{"formula": "SnGeSSe3", "sg": "P3m1, No. 156", "xc": "rVV10", "volume [Å³/atom]": 24.5}
{"formula": "Fe3Al", "sg": "Fm-3m", "case": "+2% biaxial strain in the (001) plane", "xc": "SCAN", "volume [Å³/atom]": 11.8}
{"formula": "Y3Au2In", "sg": "P4/mmm, No. 123", "case": "+2% biaxial strain in the (100) plane", "xc": "PET-OMat-S (machine-learned potential)", "volume [Å³/atom]": 25.0}
{"formula": "FeGa2Se4", "sg": "P-42m", "xc": "MACE-MPA-0 (machine-learned potential)", "remark": "not the ground state", "volume [Å³/atom]": 24.6}
{"formula": "Sr2ZrTiO6", "sg": "C2/m, No. 12", "case": "+1.6% biaxial strain in the (001) plane", "xc": "rigid-ion Morse (force field)", "volume [Å³/atom]": 13.4}
{"formula": "Hg5S3Te2", "sg": "I-4m2", "xc": "PBEsol", "volume [Å³/atom]": 28.8}
{"formula": "SnGeSi6", "sg": "Pmm2, No. 25", "case": "at 4 GPa", "xc": "HSE06", "volume [Å³/atom]": 21.1}
{"formula": "GaAlSb2", "sg": "R3m", "xc": "r²SCAN", "volume [Å³/atom]": 29.2}
{"formula": "Fe2Si", "sg": "P-3m1, No. 164", "case": "+0.5% biaxial strain in the (0001) plane", "xc": "SevenNet-l3i5 (machine-learned potential)", "volume [Å³/atom]": 10.8}
{"formula": "In2B5P3As4", "sg": "R3m, No. 160", "xc": "r²SCAN", "volume [Å³/atom]": 16.3}
{"formula": "Mg4VPAs6", "sg": "Cm, No. 8", "xc": "PBEsol", "volume [Å³/atom]": 24.5}
{"formula": "Au3AgZn2", "sg": "P4/mmm, No. 123", "xc": "r²SCAN", "volume [Å³/atom]": 16.2}
{"formula": "K2PCl5", "sg": "I4mm, No. 107", "xc": "r²SCAN", "volume [Å³/atom]": 28.1}
{"formula": "La2OS2", "sg": "Ibam", "xc": "SCAN+rVV10", "volume [Å³/atom]": 22.3}
{"formula": "TaRe", "sg": "Pm-3m, No. 221", "xc": "LDA", "volume [Å³/atom]": 15.6}
{"formula": "HfTiTa2Ge2", "sg": "P4mm, No. 99", "xc": "HSE06", "volume [Å³/atom]": 17.6}
{"formula": "RbAlF4", "sg": "P4/mmm, No. 123", "xc": "r2SCAN+SOC", "volume [Å³/atom]": 14.0, "experiment": "volume 14.07 Å³/atom (diffraction)"}
{"formula": "BaCaAuAg", "sg": "F-43m, No. 216", "xc": "HSE06", "volume [Å³/atom]": 29.9}
{"formula": "Ru2N", "sg": "R-3m, No. 166", "case": "at 8 GPa", "xc": "LDA", "volume [Å³/atom]": 10.4}
{"formula": "YNiB2", "sg": "Amm2, No. 38", "xc": "HSE06", "volume [Å³/atom]": 13.6}
{"formula": "RuSn4P4", "sg": "P1, No. 1", "xc": "r²SCAN", "volume [Å³/atom]": 22.1}
{"formula": "Ba2ZrSnO6", "sg": "Fm-3m, No. 225", "case": "at 4.5 GPa", "xc": "AM05", "volume [Å³/atom]": 13.9}
{"formula": "SrCa2NAs", "sg": "P4/mmm, No. 123", "xc": "PBEsol", "volume [Å³/atom]": 22.4}
{"formula": "Al2AsSb", "sg": "P-4m2", "case": "-2.4% biaxial strain in the (001) plane", "xc": "HSE06", "volume [Å³/atom]": 25.3}